Simulation summary

formula & space group & system & method & result & expt. \\
\hline
Sc4PtIn3 & P4/mmm & - & BEEF-vdW & density of states within about 0.2 eV of the Fermi energy 0.816 states/eV per atom & - \\
ordered InAs0.5Sb0.5(110) & I-42d & 11.2 Å film & MS-B86bl & calculated bandgap energy 0.7 eV & InAs0.5Sb0.5 (alloy, zinc blende, F-43m): band gap 0.11 eV (film, 5 K, magneto-infrared transmission) \\